Formula, Symmetry, System, Theory, Remark, Highest phonon wavenumber at q = 0 (without LO–TO splitting) [1/cm], experiment
α-titanium, P63/mmc, at a pressure of 9 GPa, GFN1-xTB (tight binding), without LO-TO splitting, 324, -
L11 CuPt, R-3m, +3% equibiaxial strain in (0001), PBEsol, without LO-TO splitting, 248, -
Mo2TiNb, Fm-3m, -, r2SCAN, without LO-TO splitting, 269, -
rutile SnO2, P42/mnm, -3% biaxial strain in the (001) plane, rigid-ion Morse (force field), without LO-TO splitting, 930, "unstrained SnO2 (rutile, P42/mnm): highest zone-centre phonon = 776 cm⁻¹ (B2g Raman)"
Be, P63/mmc, at 4.5 GPa, PET-OMAD-S (machine-learned potential), without LO-TO splitting, 738, -
zirconium titanate, I41/amd, -, PET-OMAD-S (machine-learned potential), without LO-TO splitting, 892, "ZrTiO4 (alloy, Pbcn): highest zone-centre phonon = 799 cm⁻¹ (Raman spectroscopy)"
B2 NiAl, Pm-3m, -, PBE, without LO-TO splitting, 290, -
delta-AuSn, P63/mmc, -, r2SCAN, without LO-TO splitting, 155, -
Zr2HfN3, P-3m1, -, r2SCAN, without LO-TO splitting, 518, -
ZnNaP, F-43m, -, r2SCAN, without LO-TO splitting, 302, -
wurtzite CdSe, P63mc, -, PBEsol, without LO-TO splitting, 185, -
NiAs-type scandium monotelluride, P63/mmc, -, MACE-MPA-0 (machine-learned potential), without LO-TO splitting, 181, -